GGA-PBE predicts that PtPdSi [No. 189] has a V/N of 15 Å3/atom.
GGA-PBEsol predicts that YLuO₃ [No. 156] has a V/N of 13 Å3/atom.
GGA-PBEsol gives Fe₆SnGe₂Si₃ [No. 156] a V/N of 14 Å3/atom.
GGA-PBEsol gives PdNiSi₂ [No. 26] a V/N of 13 Å3/atom.
PET-OMat-S (machine-learned potential) gives TaNbC₂ [No. 187] a V/N of 12 Å3/atom.
GGA-PBEsol predicts that In2GaAs2Sb [Imm2] has a V/N of 28 Å3/atom.
GGA-PBEsol gives Fe₃Ge [No. 221] a V/N of 12 Å3/atom. In experiments on Fe3Ge (P63/mmc), the volume is 12.21 Å³/atom (diffraction).
DFT-LDA predicts that VMn₇N₂ [No. 123] (remark: doubtful) has a V/N of 10 Å3/atom.
PET-OMat-S (machine-learned potential) predicts that SnSi₄C₃Ge₂ [No. 119] has a V/N of 16 Å3/atom.
PET-OMat-S (machine-learned potential) gives LaNi₄Zn [No. 187] a V/N of 15 Å3/atom.
revPBE gives defect chalcopyrite cadmium gallium selenide a V/N of 28 Å3/atom. In the lab, it shows a volume of 25.28 Å³/atom (diffraction).
rev-vdW-DF2 predicts that Ge₂NI [No. 31] has a V/N of 23 Å3/atom.
GGA-PBEsol gives In₃AlGa₂As₃Sb₃ [No. 157] a V/N of 29 Å3/atom.
r²SCAN predicts that beta-quartz germanium dioxide has a V/N of 16 Å3/atom. Experiment gives GeO2 (P42/mnm) a volume of 9.23 Å³/atom (diffraction).
PET-MAD-S 1.6 (machine-learned potential) gives beta-zirconium monosilicide a V/N of 18 Å3/atom. As measured, it has a volume of 17.49 Å³/atom (diffraction).
GGA-PBEsol gives Ag₈SO₃ [No. 216] a V/N of 19 Å3/atom.
PET-MAD-S 1.6+D3(BJ) (machine-learned potential) predicts that Si₂GeN₄ [No. 11] has a V/N of 11 Å3/atom.
PET-MAD-S 1.6+D3(BJ) (machine-learned potential) gives tetradymite (Bi2Te2S) [R-3m] a V/N of 31 Å3/atom. When it is measured, the volume is 32.48 Å³/atom (diffraction).
DFT-LDA predicts that α-tin monoxide has a V/N of 17 Å3/atom. Measurements on it find a volume of 17.46 Å³/atom (diffraction).
GGA-PBEsol predicts that RuCoSi4 [C2/m] has a V/N of 13 Å3/atom.
GGA-PBEsol predicts that Li3PS4 [I-42m] has a V/N of 19 Å3/atom.
PET-OMat-S (machine-learned potential) gives cubic lutetium dihydride a V/N of 11 Å3/atom. Experiment gives it a volume of 10.62 Å³/atom (diffraction).
r²SCAN gives AlGaBN₃ [No. 6] a V/N of 9 Å3/atom.
r²SCAN predicts that zinc blende tin carbide has a V/N of 16 Å3/atom.